DFT results

chalcopyrite GeP2Zn; revPBE; static ε_r: 14.1 [observed: static permittivity 11.48 (chalcopyrite)]
LiMgO4V (Cmcm, no. 63); PBE+U; static ε_r: 9.8 [observed: static permittivity 9.1 (microwave dielectric measurement)]
calcite CCaO3 (R-3c, no. 167); HSEsol; static ε_r: 8.0 [observed: static permittivity 8 (calcite, typical rounded value, at MHz to GHz)]
perovskite BaS3Zr (Pnma, no. 62); RPBE; static ε_r: 144.0 [observed: static permittivity 80 (distorted perovskite (GdFeO3 type), single crystal, impedance spectroscopy)]
AlSb; HSEsol; static ε_r: 11.3 [observed: static permittivity 11 (zincblende)]
LiNb3O8 (P21/c, no. 14); r2SCAN+rVV10; static ε_r: 33.3 [observed: static permittivity 34]
rhombohedral perovskite AlO3Pr; BLYP; static ε_r: 29.5 [observed: static permittivity 23 (perovskite, ceramic, at microwave frequency)]
rock-salt MgS (Fm-3m, no. 225); r2SCANh; static ε_r: 14.4 [observed: static permittivity 11 (rock salt)]